Calculated properties

Compound & Symmetry & Case & measured & Theory & Remark & Volume per atom [Å³ per atom] \\
\hline
cubic GaN & - & - & GaN (P63mc): volume = 11.52 Å³/atom (diffraction) & GGA-PBE & - & 12 \\
orthorhombic B4N3As & #25 & - & - & GFN1-xTB (tight binding) & doubtful: it relaxed to a cell whose proportions differ from the given one's by over 8% & 10 \\
monoclinic HfZrO4 & #7 & - & - & GGA-PBE & - & 12 \\
trigonal Hf2WMo3N6 & #156 & (0001)-plane biaxial strain: -2.25% & - & GGA-PBEsol & - & 10 \\
trigonal SnReS2Se2 & #156 & - & - & rev-vdW-DF2 & - & 22 \\
rhombohedral ZnGaPS & #160 & (0001)-plane biaxial strain: -1% & - & r²SCAN & - & 20 \\
Pd3Nb2Te8 & Pbam & - & - & optB88-vdW & - & 29 \\
rhombohedral Fe3PO4F3 & #146 & - & - & PBE+U & - & 17 \\
tetragonal Sr3Ti2ZrO9 & #123 & - & - & GGA-PBE & - & 13 \\
Ga2Al2N3As & P3m1 & +1% uniaxial strain along [11-20] & - & PBE+D4 & - & 13 \\
gray tin (Sn) & - & (111)-plane biaxial strain: +1% & unstrained Sn (Fd-3m): volume = 34.19 Å³/atom (diffraction) & GFN1-xTB (tight binding) & - & 35 \\
rhombohedral Ga8P3NAs4 & #160 & (0001)-plane biaxial strain: -0.75% & - & GFN1-xTB (tight binding) & - & 22 \\
monoclinic SnSi5Ge6 & #6 & -1.6% strain applied along the [100] axis & - & r²SCAN & - & 22 \\
tetragonal ScTaO4 & #115 & under an applied pressure of 3 GPa & - & LDA & - & 10 \\
TiWO5 & Pm & +1% biaxial strain in the (001) plane & - & PET-OMat-S (machine-learned potential) & - & 13 \\
cubic InPt2 & #227 & - & - & PET-OMAD-S (machine-learned potential) & - & 18 \\
triclinic BaErMn4O7 & #1 & - & - & PBE+U & - & 15 \\
Cs2NaLaCl6 & P4/mmm & at 2 GPa & - & r²SCAN & - & 31 \\
trigonal Cd2SeTe & #156 & - & - & PET-MAD-S 1.6+D3(BJ) (machine-learned potential) & - & 31 \\
hexagonal Ni6TaGeSi & #174 & - & - & MACE-MPA-0 (machine-learned potential) & - & 12 \\
InP & - & - & volume = 25.03 Å³/atom (diffraction) & GFN1-xTB (tight binding) & - & 27 \\
orthorhombic ZrSi2NbN4 & #65 & - & - & GGA-PBE & - & 11 \\
monoclinic B3AlP2As2 & #8 & - & - & vdW-DF-C09 & - & 15 \\
tetragonal CdZn4Se5 & #119 & -2% strain applied along the [001] axis & - & Stillinger-Weber (force field) & - & 24 \\
PdSnSb2 & R3m & - & - & GGA-PBEsol & - & 30 \\
monoclinic ScAlO3 & #8 & (100)-plane biaxial strain: -0.75% & unstrained ScAlO3 (Pnma): volume = 9.30 Å³/atom (293 K, diffraction) & GGA-PBEsol & - & 11 \\
wurtzite MgTe & #186 & under an applied pressure of 4 GPa & MgTe (P63mc) at ambient pressure: volume = 33.00 Å³/atom (diffraction) & MACE-MPA-0 (machine-learned potential) & - & 32 \\
rhombohedral Si5Ge3Sn2 & #160 & -2.4% strain applied along the [0001] axis & - & LDA & - & 22 \\
monoclinic In3Cu5O4 & #6 & under an applied pressure of 2 GPa & - & PET-MAD-S 1.6 (machine-learned potential) & - & 15 \\
KYS2 & R-3m & at 3 GPa & KYS2 (R-3m) at ambient pressure: volume = 25.54 Å³/atom (293 K, diffraction) & GGA-PBE & - & 25 \\
rhombohedral CdPbSe2 & #166 & - & - & PET-OMAD-S (machine-learned potential) & - & 25 \\
rhombohedral VW2N3 & #155 & - & - & GGA-PBE & - & 10 \\